GeO, sheet, on the lattice of NiO / hybrid DFT (HSE06) / IP 5.94 eV
HfTiO4 (Pmmm) / DFT-PBEsol / distance from Hf to its farthest first-shell neighbor 2.082 Å
α-AlH3, (0001) plane strained biaxially by -2.4%, remaining dimensions unchanged / DFT-PBE / computed minimum direct band gap 2.486 eV; vs observed: unstrained AlH3 (R-3c): optical gap 3.72 eV (powder, UV-vis diffuse reflectance absorption edge)
ordered Mg0.5Hg0.5S (No. 160), uniaxial strain ∥ [11-20]: -2.4% / DFT (LDA) / min. optical phonon freq. at Γ (imag. as negative) 41.47 cm-1
InAg3 (No. 225) / WC (remark: doubtful) / Fermi velocity averaged over the Fermi surface 13.53 10⁵ m/s
beta-cristobalite SiO2 (I-42d), +0.5% biaxial strain in the (001) plane / HSE06@PBE / computed band-gap energy 7.51 eV; vs observed: unstrained SiO2 (quartz, P3121): band gap 9.0 eV (approximate)
InGaAl2N4 (P3m1), +2% uniaxial strain along [0001] / PBE0@PBE / computed minimum direct band gap 2.766 eV
ordered Ba0.5Ca0.5HfO3 (No. 123) / DFT-PBE / a 5.886 Å / c-axis lattice parameter 4.157 Å / theoretical density 7.269 g/cm^3 / average nearest-neighbor distance 2.250 Å / smallest first-neighbour distance of oxygen 2.078 Å / distance from O to its farthest first-shell neighbor 2.081 Å
ordered K0.5Li0.5BiO3 (No. 160) / LAK (remark: doubtful: it includes the strain energy of another functional's geometry) / formation energy per atom -1.03 eV per atom
HfS2, 2D form, at the lattice parameters of TaS2 / DFT-PBE / computed minimum direct band gap 1.290 eV
In3Se2S (Cm) / PBE0@PBE / computed minimum direct band gap 1.587 eV
ordered SnS0.5Te0.5 (No. 6), at the lattice parameters of Ge2STe / DFT (LDA) / mean density of states in a window of roughly ±0.2 eV centred on EF 0.180 states/eV per atom
Li3CuO3 (P42/mnm) / r²SCAN+D3(BJ) / computed minimum direct band gap 1.482 eV
MnFe2 (P-3m1), -4.5% biaxial strain in the (0001) plane / MEAM (force field) / strain-induced change in total energy 50.07 meV per atom / average in-plane stress (tensile positive) -16.51 GPa
GeBi2S4 (No. 119) / PET-OMat-S (machine-learned potential) / volume 25.1 A^3/atom
Pb2CdCl6 (No. 156) / DFT (LDA) / electron band mass 0.43 m0
CdS (No. 186), (10-10) plane strained biaxially by +1%, remaining dimensions unchanged / GLLB-SC / electron band mass 0.17 m0; vs observed: unstrained CdS (phase not stated): electron mass 0.2 m_e (isotropic)
ScAlSi2O7 (No. 5) / GLLB-SC / computed minimum direct band gap 8.151 eV
KCeCo2O6 (P4/mmm) / DFT-PBEsol / volume 10.5 A^3/atom
Pb5C4Ge (R3m) / PET-MAD-S 1.6 (machine-learned potential) / volume 21.2 A^3/atom
Ag2Nb3S6Te (No. 38), -3% isotropic strain within the (001) plane / DFT-PBEsol / volume 18.1 A^3/atom
1T-PtSe2, uniaxial strain ∥ [1-100]: +2.4% / DFT (LDA) / computed band-gap energy 0.00 eV; vs observed: PtSe2 (1T, P-3m1): band gap 0.62 eV (film, bilayer, scanning tunneling spectroscopy)
K2NiF4-type Ba2SnO4, -2.4% isotropic strain within the (001) plane / DFT-PBE / εzz (z normal to the (001) plane) 1.802 %
MnIrGa2 (P4/mmm) / DFT-PBEsol / formation energy per atom -0.25 eV per atom